Computed values

Compound  Symmetry  Case  Theory  Volume per atom [Å³ per atom]  experiment
MnFe$_2$Ni$_3$  No. 10  (001) in-plane biaxial strain of -2.25%  MEAM (force field)  11.3  -
InVSe$_4$  No. 14  -  MACE-MPA-0 (machine-learned potential)  22.4  -
HfSiS  No. 129  -  PBEsol  16.2  volume = 16.52 Å³/atom (diffraction)
Mg$_2$AsCl  No. 160  -  PET-OMat-S+D3(BJ) (machine-learned potential)  25.4  -
SnGeSb2Te5  P1  -  PBEsol  30.9  -
CoFe  R-3m  +0.75% uniaxial strain along [0001]  PBEsol  10.8  unstrained CoFe (Pm-3m): volume = 11.66 Å³/atom (diffraction)
Cd$_2$LaTaN$_4$  No. 119  -  PBE  14.5  -
ScCu$_2$  No. 139  at 5 GPa  PBE  14.5  -